Computed values

1. monoclinic LiKSeO₄ (Cc): r²SCAN volume 15.1 Å³/atom
2. orthorhombic AlY₅Ge₂ (Ama2): r2SCAN, from the Fermi surface mean plasma frequency 1.00 eV
3. tetragonal CsSbO₂ (P-4): r²SCAN density 4.62 g/cm³, energy above competing phases 34 meV/atom, cohesive energy 3.83 eV/atom
4. tetragonal Ni₄YB₄ (P4₂/n): r²SCAN density 6.53 g/cm³, cohesive energy 5.72 eV/atom, states at Fermi level 0.398 per eV per atom
5. monoclinic SbAsO₄ (P2₁/m): r2SCAN+rVV10 static dielectric constant 16.5
6. FeSc2Te2 (I-42d): r²SCAN formation energy -0.79 eV/atom
7. hexagonal BeZrB (P6₃/mmc): r2SCAN with the coupling to phonons Sommerfeld coefficient γ in r2SCAN 3.72 mJ/(mol K²)
8. orthorhombic ordered Sc₀.₅Al₀.₅N (Pmc2₁): r²SCAN volume 12.1 Å³/atom
9. orthorhombic AlCu₄Ca (Cmmm): GGA-PBEsol volume 15.1 Å³/atom
10. orthorhombic zirconium(IV) oxide (Pbcn): r²SCAN net magnetic moment 0.00 μB/atom
11. LiScS2 (P-3m1): HSE calculated least direct gap 3.50 eV
12. InCrS3 (R3c): r2SCAN+rVV10 mean electron effective mass 1.20 m_e
13. ThPt2Al2 (I4/mmm): GGA-PBE volume 19.5 Å³/atom
14. rhombohedral ordered InTe₀.₅S₀.₅ (R-3m): r²SCAN width of the clear window above the lowest plasmon 0.00 eV, width of the hyperbolic range of photon energy 0.00 eV, chroma C* 17, lightness L* 64, redness a* -8, yellowness b* -15
15. trigonal Hf₂SrN₃ (P-3m1): GGA-PBEsol phonon-limited resistivity at 300 K along the best direction 20.11 μΩ cm, ratio of the highest to the lowest resistivity by direction 1.24, phonon-limited resistivity at 77 K by Ziman's formula 2.09 μΩ cm, rise of the phonon-limited resistivity with temperature at 300 K 0.44 % per K, Drude lifetime of the electrons at 300 K 9.3 fs, plasma energy in PBEsol 4.94 eV
16. GeI2 (P63mc): r2SCAN+rVV10 net magnetic moment 0.00 μB/atom
17. tetragonal Sn₂ZnIr₂Ti₂ (P-4m2): r²SCAN formation energy -0.59 eV/atom
18. orthorhombic HgAu₂As₂ (Cmcm), temperature: 600: PET-OMAD, anharmonic (SCPH), on a structure that the potential relaxed and DFT didn't lowest static frequency in the superlattice at 600 K by SCPH in a learned potential 3 cm⁻¹, static frequency of the softest mode that doubles the cell at 600 K by SCPH in a learned potential 3 cm⁻¹, static frequency of the lowest optical mode at Γ at 600 K by SCPH in a learned potential 15 cm⁻¹, anharmonicity σ at 600 K by SCPH in a learned potential 0.43, volume at 600 K by SCPH in a learned potential 24.45 Å³ per atom, vibrational free energy at 600 K by SCPH in a learned potential -249.5 meV per atom
19. tetragonal GaAg₂LaS₄ (I-42m): HSE net magnetic moment 0.00 μB/atom
20. orthorhombic BeScH (Cmcm): a learned potential, on a structure that the potential relaxed and DFT didn't volume by a learned potential, on a structure that it relaxed and DFT didn't 11.14 Å³ per atom, formation energy by a learned potential, on a structure that it relaxed and DFT didn't -0.306 eV per atom, energy above rivals by a learned potential, on a structure that it relaxed and DFT didn't 127 meV per atom
21. rhombohedral lithium sulfocyanate (R3m): HSE calculated band gap 4.73 eV
22. Na2CO3 (Cc): GGA-PBEsol volume 11.5 Å³/atom; vs measured: Na2CO3 (C2/m): volume 11.39 Å³/atom (110 K, diffraction)
23. ThCr2Si2-type Zn₂BaAs₂: r²SCAN width of the hyperbolic range of photon energy 0.00 eV, chroma C* 5, lightness L* 70, redness a* -1, yellowness b* -5, share of sunlight that a flat surface absorbs 63 %
24. Ba3O2Te (Immm): r²SCAN volume 28.8 Å³/atom